Calculated properties

1. LaAg4Al3 (space group R-3m): HSE (remark: doubtful: it includes the strain energy of another functional's geometry) formation energy from the elements -0.2 eV/atom
2. orthorhombic WTi2Al3 (space group Amm2), +1.2% axial strain in the [001] direction: r²SCAN average DOS within approximately ±0.2 eV of the Fermi level 0.629 states/eV per atom, total energy per atom referenced to zero strain 0.801 meV atom⁻¹, uniaxial stress (+ tensile, − compressive) 1.535 GPa
3. Nb3Ta7 (space group C2/m): PET-MAD-S 1.6 (machine-learned potential) wavenumber of the lowest-lying optical phonon at the Brillouin zone centre (negative if imaginary) 70.91 cm^-1
4. rhombohedral Ga3Al4P6As (space group R3m): r²SCAN lattice parameter a 3.885 Å, c 66.59 Å, crystallographic density Dx 3.308 g/cc, mean nearest-neighbour distance 2.371 Å
5. monoclinic Ca3V2O8 (space group C2): r²SCAN directionally averaged hole effective mass (harmonic mean) 2.322 m_e
6. orthorhombic CsHg2TlTe4 (space group I222): GGA-PBEsol speed of sound (shear waves, polycrystal) 0.971 km/s, elastic-constant Debye temperature TD 95.13 K
7. monoclinic PtPd3Ge4 (space group Pm): SevenNet-l3i5 (machine-learned potential) volume per atom 17 Å^3/atom
8. rhombohedral VHfTaSe6 (space group R3): PBEsol+DMFT largest lasting magnetic moment of any d shell in the paramagnetic regime 1.847 μ_B, max. instantaneous d moment 2.386 μ_B, quasiparticle mass enhancement 3.055
9. Ca2CO4 (space group Pnma), on the lattice of Ca2SiO4: HSE calculated smallest valence-to-conduction band gap at the same k-point 5.029 eV
10. VNiSi (space group P-62m): AM05 (remark: not the ground state; doubtful) volume per atom 12 Å^3/atom
11. tetragonal TaNbPd (space group P4/nmm): HSE average DOS within approximately ±0.2 eV of the Fermi level 0.569 states/eV per atom
12. delafossite CuGaO2 (space group R-3m), -0.75% uniaxial strain along [11-20]: GGA-PBEsol volume per atom 11 Å^3/atom [experiment: unstrained CuGaO2 (R-3m): volume 11.32 Å³/atom (diffraction)]
13. rock-salt ZnO (space group Fm-3m), -1% uniaxial strain along [111]: PBEsol+D3(BJ) volume per atom 9 Å^3/atom [experiment: unstrained ZnO (P63mc): volume 11.90 Å³/atom (293 K, diffraction)]
14. orthorhombic Lu2Cu2SrPbS6 (space group Amm2), -1.5% axial strain in the [100] direction: r²SCAN calculated smallest valence-to-conduction band gap at the same k-point 1.910 eV
15. trigonal SrMgZn2In2 (space group P-3m1): PET-OMat-S (machine-learned potential) (remark: without LO-TO splitting) highest-frequency Γ mode without LO–TO splitting 165 cm^-1
16. tetragonal Ba3ZnP2O (space group P4/mmm): MACE-MPA-0 (machine-learned potential) (remark: without LO-TO splitting) highest-frequency Γ mode without LO–TO splitting 438 cm^-1